Compound; Space group; System; expt.; Functional; Remark; Result
F4 Na2 O1 S1 Te1; Cm, no. 8; -; -; OFR2; -; V/N 16.6 Å³/atom
HgZnCdSe3; Cc; -2% uniaxial strain along [010]; -; PET-OMat-S (machine-learned potential); -; min. optical phonon freq. at Γ (imag. as negative) 27.44 cm-1
Ag1 Au2 In1; P4/mmm, no. 123; -; -; r2SCAN; -; V/N 18.8 Å³/atom
WMoO6; R3m; -; -; N12; -; static ε_r 18.1
Cd2 Mg1 Se3; P3m1, no. 156; -; -; GLLB-SC; -; calculated E_g 2.03 eV
Ag2 Au1 Br1 Se3 Te1; Cm, no. 8; -; -; r2SCAN; -; excess enthalpy over a mechanical mixture of R3m Ag₃TeSe₃Br and R3m Au₃TeSe₃Br -6.286 meV per atom
Mg1 O6 Sc2 Zn2; R3m, no. 160; -; -; r2SCAN; without LO-TO splitting; top zone-centre optical mode 695 cm-1
Al4 Pb1; I4/m, no. 87; -; -; PBEsol; -; V/N 19.7 Å³/atom
Al4 Cu1 Pt1 Ta4; Amm2, no. 38; -; -; r2SCAN; -; V/N 15.7 Å³/atom
Ag2 S1 Se3 Y2; Cm, no. 8; pressure: 4 GPa; -; HISS; -; calculated lowest direct band-gap energy E_dir 2.778 eV
Cd1 O3 Pb1; R3̄, no. 148; -; -; SevenNet-0 (machine-learned potential); without LO-TO splitting; top zone-centre optical mode 499 cm-1
wurtzite InP; P63mc; +3% shear strain between [11-20] and [0001]; -; r2SCAN; -; "total energy per atom referenced to zero strain 2.038 meV per atom; tangential stress 0.844 GPa"
Ag1 I2 Tl1; I4/mcm, no. 140; pressure: 1 GPa; Ag1 I2 Tl1 (I4/mcm) at ambient pressure: a = 8.35, c = 7.66 Å (300 K, X-ray diffraction); HSE06; -; "a-axis lattice constant 8.331 angstrom; cell length c 7.706 angstrom; theoretical density 7.030 g/cm3; mean nearest-neighbor separation 3.058 angstrom; smallest first-neighbour distance of thallium 3.612 angstrom; longest Tl bond length in the first coordination shell 4.165 angstrom"
double perovskite CaHe₂ZrF₆; -; -; -; r2SCAN; -; "min. optical phonon freq. at Γ (imag. as negative) 45.63 cm-1; mean electronic dielectric constant ε_∞ 1.937; directionally averaged long-wavelength refractive index 1.392; signed birefringence (n_ε − n_ω) 0.000"
Au2Ga2Se3Te; R3m; -; -; r2SCAN+D4; -; electronic density of states near the Fermi level (within about 0.2 eV) 0.344 states/eV per atom
Br1 F3 Pd1 Rb1 Tl1; Pm, no. 6; -2% equibiaxial strain in (001); -; r2SCAN; -; V/N 21.8 Å³/atom
L12 TiIr3; Pm-3m; +2% biaxial strain in the (001) plane; -; rev-vdW-DF2; without LO-TO splitting; top zone-centre optical mode 208 cm-1
Co1 Ni5; P4/mmm, no. 123; -0.8% [110] uniaxial strain; -; MACE-MPA-0 (machine-learned potential); without LO-TO splitting; top zone-centre optical mode 265 cm-1
Al1 Ga1 S3; Cc, no. 9; -; -; r2SCAN; -; E_form -1.04 eV/atom
Al2PSb; Pmc21; +1.2% uniaxial strain along [001]; -; PBEsol; -; V/N 24.6 Å³/atom
ZnC₄H₄O₄; C2, no. 5; -; -; rMGGAC; -; calculated E_g 5.77 eV
Mg1 Sn5; R32, no. 155; -; -; HISS; -; calculated E_g 0.00 eV
La4 O1 Zn2; I4/mmm, no. 139; -; -; r2SCAN; -; calculated E_g 0.00 eV
Al5 Ir1 Ni2 Ru2; P4mm, no. 99; +1.5% [100] uniaxial strain; -; HSE06; -; calculated E_g 0.00 eV
N3 Nb1 Ti1 Zr1; Imm2, no. 44; -; -; TM; -; E_form -1.59 eV/atom
CuAg2C3N3S3; Cm; +2.4% biaxial strain in the (001) plane; -; HSE12s; -; V/N 22.5 Å³/atom
Al3B2P5; R3m; -; -; r2SCAN; -; hole effective mass (harmonic mean over directions) 0.348 m₀
VRu; P4/nmm; -; VRu (Pm-3m): volume 13.50 Å³/atom (diffraction); LAK; -; V/N 14.0 Å³/atom
Mn1 Pb1 Se1 Te1; P4mm, no. 99; -; -; TM; not the ground state; "electronic density of states near the Fermi level (within about 0.4 eV) 0.077 states/eV per atom; spin polarization P close to the Fermi level 63.68 %; maximum local spin moment 4.389 μB"
Al3 N2 Sb1; P3m1, no. 156; -; -; r2SCAN; -; min. optical phonon freq. at Γ (imag. as negative) -28.59 cm-1
Li2 S3 Sc1 Se1 Y1; Pm, no. 6; -; -; HSE06; -; calculated lowest direct band-gap energy E_dir 2.562 eV
As1 Ba1 Ca2 P1; P4mm, no. 99; -; -; PET-MAD-S 1.6 (machine-learned potential); without LO-TO splitting; top zone-centre optical mode 314 cm-1